Crystal  Symmetry  Case  experiment  Functional  Remark  Result
orthorhombic Al₄Au₃La₂Si₂  Cmmm  Laᵢ⁰ center, supercell size: 33 atoms  -  r2SCAN  -  maximum displacement of a host atom from its unrelaxed position 0.274 Å
monoclinic AsSeCl  P2₁/m  two-dimensional structure, 1L  -  MS2  -  computed E_gap 1.37 eV
NaCl-type InSe  -  (001) face, 17.4 Å slab  InSe (R3m): work function 4.5 eV ((001) face, XPS secondary-electron cutoff)  HSE06  -  work function φ 4.24 eV
rhombohedral Mg₂SeTe  R3m  Cl_Se center, 1 out of 16  -  r2SCAN  -  lattice parameter a 4.397 Å; unit cell dimension c 21.52 Å; average bond length at the dopant site (4 nearest neighbors) 2.765 Å; relative change in volume per atom 0.463 %
rhombohedral HfLa₂SrO₆  R3  -  -  SCAN+rVV10  -  computed largest energy gap near the Fermi level 4.660 eV; computed HOMO-LUMO gap 4.660 eV
cubic Rh₃HfB  Pm3̄m  V_Hf⁰ center, supercell size: 35 atoms  -  LDA  -  maximum atom-resolved spin moment 0.000 μB
tetragonal InMgPt₄La₄  P4/m  -  -  PBEsol  -  mean atomic volume 23.9 Å^3/atom
VTa2NbC4  R3m  -  -  PBEsol+DMFT  -  highest long-lived on-site d-electron moment in the paramagnetic (PM) phase 0.198 μB; maximum short-time (τ = 0) d-shell moment 1.771 μB; quasiparticle mass enhancement factor m*/mb 1.121
monoclinic Ga₆NSb₂PAs₂  Pm  -  -  r2SCAN  -  mean P–neighbor distance (4 nearest neighbors) 2.398 Å; mean Sb–neighbor distance (4 nearest neighbors) 2.568 Å
monoclinic Ga₉Cu₂Ca₃  C2/m  -  -  r2SCAN+D3(BJ)  -  DOS within ~0.4 eV of EF 0.218 states/eV per atom
rhombohedral Al₆GaAs₆Sb  R3m  Ga_As⁰ center (site 6 of 6), supercell size: 42 atoms  -  r2SCAN  doubtful: the moment doesn't fit the electron count, so bands are partly filled on this k-mesh  total spin magnetic moment of the cell 1.112 μB; maximum atom-resolved spin moment 0.186 μB
Hf3Ir3GaGe2  P-62m  (10-10) surface, 22.5 Å film  -  HSEsol  -  DOS within ~0.2 eV of EF 0.329 states/eV per atom
trigonal Ca₂SrO₃  P3̄m1  (101̄0) face, 9.0 Å slab  -  LDA  -  electron affinity χ 2.00 eV
ordered inverse spinel TiMg₂O₄  -  Sc_Ti center, 1 out of 4  -  PBEsol  -  total spin magnetic moment of the cell 0.972 μB; maximum atom-resolved spin moment 0.151 μB
HfTaS2Se2  Cm  sheet, 1 layer  -  HSE06+D3(BJ)  doubtful: it includes the strain energy of another functional's geometry  formation energy per atom -1.19 eV per atom
orthorhombic CuY₂Te  Cmcm  (100) face, 8.1 Å slab  -  r2SCAN  -  γ_surf 0.98 J m⁻²
tetragonal Ni₄Pd₃Co  I4/mmm  (100) face, 3.7 Å slab  -  r2SCAN  -  ⟨dNN⟩ 2.429 Å; slab thickness between the outermost nuclei 2.692 Å; minimum distance between any two atoms 2.344 Å
orthorhombic Sc₄B₇C  Pmm2  dopant pair: middle  -  HSE06  -  DOS within ~0.4 eV of EF 0.217 states/eV per atom
tetragonal AlGa₂LaMg  I4̄m2  -  -  MACE-MPA-0 (machine-learned potential)  -  Voigt–Reuss–Hill shear modulus 43.09 GPa; Hill Young's modulus EH 106.6 GPa; elastic stiffness constant C11 116.6 GPa; elastic stiffness constant C12 39.57 GPa; elastic stiffness constant C13 46.25 GPa; elastic stiffness constant C33 111.8 GPa
tetragonal Al₃CuCo₂  P4/mmm  Mn_Cu center, 1 out of 4  -  HSE06  -  DOS within ~0.4 eV of EF 0.223 states/eV per atom
tetragonal In₅Zr₄Sc  P4/mmm  Cᵢ⁰ center, supercell size: 40 atoms  -  PBEsol  -  DOS within ~0.4 eV of EF 0.690 states/eV per atom
rhombohedral BiAuPd₄Mg₂  R3̄m  Mg_Bi⁰ center, supercell size: 32 atoms  -  vdW-DF-cx  -  DOS within ~0.4 eV of EF 0.403 states/eV per atom
cubic AuRhMg₂  Fm3̄m  Rh_Mg⁰ center, supercell size: 32 atoms  -  PBEsol  -  DOS within ~0.4 eV of EF 0.521 states/eV per atom
hexagonal RuCaO₃  P6₃22  -  -  r2SCAN  -  bulk modulus 119 GPa
trigonal Zn₆Se₅Te  P31m  (101̄0) face, 12.1 Å slab  -  PBEsol+D3  doubtful: it includes the strain energy of another functional's geometry  γ_surf 0.59 J m⁻²
hexagonal SnGe  P6̄m2  V_Sn⁰ center (site 2 of 3), supercell size: 36 atoms  -  rSCAN  doubtful: the moment doesn't fit the electron count, so bands are partly filled on this k-mesh  total spin magnetic moment of the cell 0.743 μB; maximum atom-resolved spin moment 0.141 μB
cubic PtCaP  P2₁3  (110) face, 8.7 Å slab  -  TASK  -  work function φ 2.14 eV
tetragonal Ba₂GeO₄  I4/mmm  Na_Ba center, 1 out of 10  -  revTPSS  -  total spin magnetic moment of the cell 0.979 μB; maximum atom-resolved spin moment 0.051 μB
W11Mo5  Pm  neutral W vacancy (site 3 of 8), 32-atom cell  -  HSE06  -  DOS within ~0.4 eV of EF 0.382 states/eV per atom
Sc2Al3SiGe  Cm  -  -  r2SCAN  -  computed E_gap 0.00 eV
Ta2Nb2Ru  I4/mmm  Hf substituting for Ta, 1 in 10  -  PBEsol  -  DOS within ~0.4 eV of EF 0.658 states/eV per atom
orthorhombic RuTa₂Sc  Immm  (010) face, 9.0 Å slab  -  MGGAC  -  DOS within ~0.2 eV of EF 0.831 states/eV per atom